Simulation summary

| crystal | space group | case | functional | result | lab value |
|---|---|---|---|---|---|
| Hf₃Rh₅ | Pbam | - | DFT-r2SCAN | cell parameter a 5.581 Å; lattice constant b 10.83 Å; lattice parameter c 4.267 Å; ρ 13.52 g/cm3; average nearest-neighbor distance ⟨dNN⟩ 2.676 Å | a = 5.58, b = 10.73, c = 4.25 Å (diffraction, on the paper's own axes) |
| Ge₂TiV | Pmm2 | (100) biaxial strain, ε = -3% | DFT-r2SCAN | cell parameter a 3.100 Å; lattice constant b 3.978 Å; lattice parameter c 4.892 Å; ρ 6.717 g/cm3; average nearest-neighbor distance ⟨dNN⟩ 2.614 Å; shortest V–X distance (X in the first shell) 2.604 Å | - |
| Ga₂STe₂ | Imm2 | - | DFT-r2SCAN | cell parameter a 4.133 Å; lattice constant b 12.02 Å; lattice parameter c 5.875 Å; ρ 4.857 g/cm3; average nearest-neighbor distance ⟨dNN⟩ 2.396 Å | - |
| Sc₂Se₃ (scandium sesquiselenide) | Fddd | (001) biaxial strain, ε = -1% | DFT-HSE06 | cell parameter a 7.650 Å; lattice constant b 10.77 Å; lattice parameter c 23.18 Å; ρ 4.548 g/cm3; average nearest-neighbor distance ⟨dNN⟩ 2.680 Å; shortest Se–X distance (X in the first shell) 2.676 Å | Sc2Se3 (Fddd): a = 7.668, b = 10.846 Å (diffraction cell quoted from ICSD 651804, on the paper's own axes); unstrained Sc2Se3 (Sc2S3 type, orthorhombic, Fddd): density = 4.55 g/cm³ (298 K) |